Computed values

LuCuAl [P6_3/mmc, No. 194]
functional: BEEF-vdW
volume: 18.9 Å³ per atom

Mg2PN3 [Cmc21], -1% uniaxial strain along [001]
functional: SCAN+rVV10
volume: 10.6 Å³ per atom
experiment: unstrained Mg2PN3 (Cmc21): volume = 10.87 Å³/atom (diffraction)